First-principles data

| Formula | Space group | System | Method | Remark | Result | lab value |
|---|---|---|---|---|---|---|
| LaS5 | Cmcm, orthorhombic | - | r2SCAN+D4 | - | volume 25 Å³/atom | - |
| TaHfC2 | R-3m, rhombohedral | - | r2SCAN+rVV10 | - | spin polarisation of the current, negative for the minority spin 0.00 %; root-mean-square Fermi velocity 8.33 10⁵ m/s; lowest plasma frequency of any direction 6.32 eV; resistivity times mean free path 10.2 10⁻¹⁶ Ω m²; resistivity times mean free path, along the best axis 9.5 10⁻¹⁶ Ω m²; resistivity times mean free path, along the worst axis 10.6 10⁻¹⁶ Ω m² | - |
| Cu2AsS3 | Cmc21, orthorhombic | - | r2SCAN | - | magnetic moment 0.0 μB/atom | - |
| Ta4GeB (210) surface | P4/mcc, tetragonal | - | r2SCAN | - | surface energy 3.0 J/m2 | - |
| Tl5NdS4 | C2/m | - | HSEsol | without LO-TO splitting | highest zone-center phonon 268 cm-1 | - |
| Cs2ReCl6 | Fm-3m | - | LDA | - | reflectance at 58.4 nm by TDDFT 12.9 %; reflectance at 30.4 nm by TDDFT 0.36 %; depth of absorption at 58.4 nm by TDDFT 9.3 nm; depth of absorption at 30.4 nm by TDDFT 147.2 nm | - |
| Pd4Li3Te | Im-3m, cubic | - | r2SCAN+rVV10 | - | volume 15 Å³/atom | - |
| SrLaGa3O7 | Cmm2 | - | r2SCAN | - | formation energy -2.7 eV/atom | - |
| Al9Ir3Ca2 (100) surface | Cmcm, orthorhombic | - | r2SCAN | - | surface energy 1.5 J/m2 | - |
| La3CS2 | C2/m, monoclinic | spin-orbit: if heavy | phonons alone in r2SCAN, at 300 K | - | phonon-limited resistivity at 300 K in r2SCAN, with any correction for spin-orbit coupling 48.89 μΩ cm; mean free path of electrons at 300 K in r2SCAN, with any correction for spin-orbit coupling 5.0 nm | - |
| Sn2Mg2AsP3 | C2, monoclinic | - | HSE06 | - | least vertical distance from the electrons' band to the next, near its edge, in HSE06, up to 5 eV 0.30 eV | - |
| defect chalcopyrite Ga2CoS4 | - | temperature: 300 | Boltzmann equation in the hybrid HSE06 | - | mean width of the phonons, as a share of their frequency, at 300 K by the Boltzmann equation in HSE06 0.65 %; share of the lattice thermal conductivity that is tunnelling between modes at 300 K by the Boltzmann equation in HSE06 0.34 % | - |
| defect chalcopyrite Ga2HgS4 | - | - | r2SCAN, of the electrons alone, at long wavelengths | - | birefringence 0.062; refractive index 2.462 | size of the birefringence 0.06 (defect chalcopyrite, approximate), refractive index 2.38 (at 10400 nm, in the basal plane, 298 K) |
| SnIn4Sb2Se (110) surface | I-42m, tetragonal | - | r2SCAN+rVV10 | - | surface energy 0.5 J/m2 | - |
| Cd2SeS | P3m1, trigonal | - | r2SCAN | - | electronic permittivity by r2SCAN 5.91 | - |
| Fe2Tm3Ge3 | Cmcm, orthorhombic | - | Meep, on r2SCAN | - | wire-grid extinction ratio at 365 nm 25.4 dB; wire-grid transmittance at 365 nm 65 % | - |
| Ta4InBi3O16 | P2, monoclinic | - | r2SCAN | - | shear modulus 45 GPa; Young's modulus 117 GPa | - |
| Ga3Ni2La3 | C2/m, monoclinic | - | r2SCAN | - | shear modulus 29 GPa; Young's modulus 75 GPa | - |
| Al6Sr2O11 | Pnnm, orthorhombic | - | r2SCAN+rVV10 | - | volume 12 Å³/atom | volume 11.84 Å³/atom (diffraction) |
| Ti2LiS4 | C2/m, monoclinic | - | r2SCAN+rVV10 | - | density 3.11 g/cm³; energy above competing phases -7 meV/atom; cohesive energy 5.01 eV/atom; states at Fermi level 0.43 per eV per atom | - |
| Sn2Dy2O7 | Fd-3m, cubic | temperature: 300 | Boltzmann equation in r2SCAN | - | mean lattice thermal conductivity at 300 K by the Boltzmann equation in r2SCAN 3.41 W/(m K); lattice thermal conductivity in r2SCAN at 300 K in the worst direction 3.41 W/(m K); ratio of the best direction's lattice thermal conductivity to the worst's at 300 K by the Boltzmann equation in r2SCAN 1.00; mean width of the phonons, as a share of their frequency, at 300 K by the Boltzmann equation in r2SCAN 3.68 %; share of the lattice thermal conductivity that is tunnelling between modes at 300 K by the Boltzmann equation in r2SCAN 14.72 % | - |
| VPbO3 | P4mm, tetragonal | - | r2SCAN+U | - | Debye mean of the sound speeds 2.60 km/s; highest sound speed in any direction 5.54 km/s; lowest sound speed in any direction 1.63 km/s; acoustic impedance of a polycrystal 30.4 MRayl; least lattice thermal conductivity at 300 K by Cahill's model 0.81 W/(m K) | - |
| MoLaO4 | C2/c, monoclinic | - | r2SCANh | - | computed band gap 1.1 eV | - |
| Cd5TeS4 | I-4, tetragonal | temperature: 600, bands: hse06, doping: 19 | Boltzmann transport at a constant relaxation time (r2SCAN's bands fitted to HSE06's, with spin-orbit coupling) | - | Seebeck coefficient with 10¹⁹ holes per cm³ at 600 K from the bands alone 448 μV/K; conductivity mass with 10¹⁹ holes per cm³ at 600 K 1.19 mₑ; complexity factor with 10¹⁹ holes per cm³ at 600 K 1.6; peak power factor with holes at 600 K for 10 fs 21.9 μW/(cm K²); peak power factor with holes at 600 K for 10 fs along the best axis 22.0 μW/(cm K²); ratio of the best axis's peak power factor with holes at 600 K to the worst axis's at that doping 1.0 | - |